Cd₂AsCl (I4̄2d) by r²SCAN (remark: without LO-TO splitting) => maximum zone-center phonon frequency (no LO-TO splitting) 245 cm^-1
Ca₂AuO₂Br (R3̄m), -4.5% biaxial strain in the (0001) plane by GGA-PBEsol => static dielectric constant 8.6
10H-silicon carbide (P3m1) by HSE => calculated direct gap Eg,dir 4.123 eV; vs measured: SiC (3C, F-43m): smallest direct gap = 6.0 eV (298 K)
Li2HgCl3I (P1) by PET-OMat-S (machine-learned potential) (remark: without LO-TO splitting) => maximum zone-center phonon frequency (no LO-TO splitting) 351 cm^-1
Y₂Cu₃Ga (Cm) by GGA-PBEsol (remark: without LO-TO splitting) => maximum zone-center phonon frequency (no LO-TO splitting) 226 cm^-1
HfPtHg (P2₁/m) by MACE-MPA-0 (machine-learned potential) => ω_max(Γ) of the simulation cell 132.3 cm^-1
HfSiO4 (I41/amd), +2% biaxial strain in the (001) plane by HSE => calculated energy band gap 6.98 eV; vs measured: unstrained HfSiO4 (amorphous): band gap = 6.0 eV
Ag₂SbS₃ (Imm2) by HSEsol (remark: doubtful: it relaxed to a cell whose proportions differ from the given one's by over 8%) => DOS near EF (about ±0.2 eV) 0.076 states/eV per atom, GH 15.52 GPa, Hill-averaged Young's modulus 42.15 GPa, ν (Hill average) 0.358, aggregate compressional wave velocity VP 3.718 km s⁻¹, transverse wave speed cT in a polycrystalline solid 1.747 km s⁻¹
PtIr2Si4 (R-3m), at 3 GPa by OFR2 => V/N 15.1 Å^3/atom
ZrWCoSi2 (I-4m2) by HSE (remark: doubtful) => enthalpy of formation -0.41 eV/atom
RbNa2SbO4 (I-42m), +3% biaxial strain in the (001) plane, other dimensions held by MACE-MPA-0+D3(BJ) (machine-learned potential) => energy difference ΔE with respect to the unstrained lattice 10.41 meV/atom, direction-averaged in-plane stress σip (positive for tension) 2.993 GPa
BS (Fmm2), on the lattice of BSe by SevenNet-0+D3(BJ) (machine-learned potential) (remark: doubtful: it relaxed to a cell whose proportions differ from the given one's by over 8%; without LO-TO splitting) => maximum zone-center phonon frequency (no LO-TO splitting) 721 cm^-1; vs measured: unstrained BS (rhombohedral, gamma-GaS type, R-3m): highest zone-centre phonon = 1047 cm⁻¹ (powder, 300 K, Raman spectroscopy)
VPd (Pmma) by r²SCAN => DOS near EF (about ±0.2 eV) 1.186 states/eV per atom, average Fermi velocity 3.002 10⁵ m/s, direction-averaged Drude plasma frequency 5.057 eV, orientation-averaged ρλ product 7.111 10⁻¹⁶ Ω m²
Pb₃SnS₄ (C2/m), +0.75% biaxial strain in the (001) plane by r²SCAN => energy difference ΔE with respect to the unstrained lattice 0.997 meV/atom, direction-averaged in-plane stress σip (positive for tension) 0.811 GPa
NbV₃Ni₈ (Immm), +1% biaxial strain in the (001) plane by HSE => calculated energy band gap 0.00 eV
In2H2O2SeS (Pm) by r²SCAN+D4 (remark: doubtful: it includes the strain energy of another functional's geometry) => energy of mixing ΔE_mix (reference states: InHOSe and InHOS, both in space group P21/m) 5.187 meV/atom